{"formula": "As", "sg": "Pm-3m", "xc": "r2SCAN+rVV10", "volume [Å³ per atom]": 19.6, "experiment": "As (R-3m): volume = 21.33 Å³/atom (78 K, diffraction)"}
{"formula": "HfMgO3", "sg": "No. 161", "xc": "PBE0", "volume [Å³ per atom]": 11.4}
{"formula": "Ga2AgAsSe2", "sg": "No. 119", "xc": "HSE06 with spin-orbit coupling where it matters, averaged at 300 K, over all directions", "mean hole mass in HSE06 [mₑ]": 0.41}
{"formula": "MgAuSb", "sg": "F-43m", "xc": "r2SCAN", "volume [Å³ per atom]": 22.6}